Calculated properties

Compound  Symmetry  Case  Functional  Remark  Result  observed
La3Au3Al4Ga2  Cm, No. 8  +1.8% shear deformation between [001] and [010]  r²SCAN  -  near-Fermi-level density of states (DOS, window half-width ≈ 0.4 eV) 0.478 states/eV per atom; strain energy E_s 0.558 meV/atom; τ 0.460 GPa  -
Ti2RuNi2Ag5  P4/mmm, No. 123  -  HSE06  -  theoretical band gap 0.00 eV  -
RbMg4Sb3  P4/mmm, No. 123  uniaxially strained by -0.5% along [001]  r²SCAN  -  volume 31.2 Å³/atom  -
Zr5CrN6  C2/m, No. 12  -  r²SCAN  not the ground state  volume 11.6 Å³/atom  -
LaAuCu2  Cmcm, No. 63  -  r²SCAN+D4  -  theoretical band gap 0.00 eV  -
Mn2PdNi6  C2/m, No. 12  -  PBEsol  -  net magnetization 1.08 μB per atom  -
P2-sodium cobalt oxide  -  +3% shear deformation between [1-100] and [0001]  PBEsol  doubtful  reciprocal of the direction-averaged inverse hole effective mass 4.440 m_0  -
SnGe  Pmma, No. 51  -  HSE06  -  theoretical band gap 0.00 eV  -
orthorhombic barium metasilicate  -  -1.2% (100) biaxial strain  PBEsol  -  strain energy E_s 1.814 meV/atom; mean in-plane stress (negative in compression) -1.323 GPa  -
La2Lu2In2O  I4/mmm, No. 139  -  r²SCAN  -  ρ_calc 7.841 g cm⁻³; ⟨d_NN⟩ 2.720 angstrom; unit-cell parameter a 4.665 angstrom; unit-cell parameter c 17.00 angstrom; mean Lu-site bond distance (CN = 2) 2.332 angstrom  -
Ni3Tl2SeS  R3m  -  PBEsol  -  ρ_calc 9.664 g cm⁻³; ⟨d_NN⟩ 2.337 angstrom; unit-cell parameter a 5.435 angstrom; unit-cell parameter c 14.02 angstrom; mean Ni-site bond distance (CN = 2) 2.210 angstrom  -
Si4AsN3O2  P1  P1 order with 42% unlike pairs  G0W0+BSE  -  electron–hole binding energy of the lowest direct excitonic state 0.718 eV; lowest dipole-allowed exciton energy 4.704 eV; index of refraction n at a wavelength of 589 nm accounting for electron-hole attraction 2.144  -
VTiNbS6  Cm, No. 8  -  PBEsol+DMFT  -  theoretical band gap 0.00 eV  -
W3VS7Te  P3m1, No. 156  AFM, alternating (0001) planes  rev-vdW-DF2  -  unit-cell parameter a 3.208 angstrom; unit-cell parameter c 25.08 angstrom; ρ_calc 7.090 g cm⁻³; ⟨d_NN⟩ 2.427 angstrom  -
USb2 (uranium diantimonide)  P4/nmm, No. 129  -  r²SCAN  doubtful: the cells may be in different spin or electronic states, so their differences needn't come from the stated change  near-Fermi-level density of states (DOS, window half-width ≈ 0.4 eV) 1.368 states/eV per atom; maximum spin magnetic moment on a single atom 2.108 μB  ordered moment 1.88 μB (for U)
Ni3Rh3Al2  Pmmm, No. 47  -  r²SCAN  -  ρ_calc 9.012 g cm⁻³; ⟨d_NN⟩ 2.507 angstrom; unit-cell parameter a 2.987 angstrom; b 4.055 angstrom; unit-cell parameter c 8.195 angstrom; mean Ni-site bond distance (CN = 12) 2.639 angstrom  -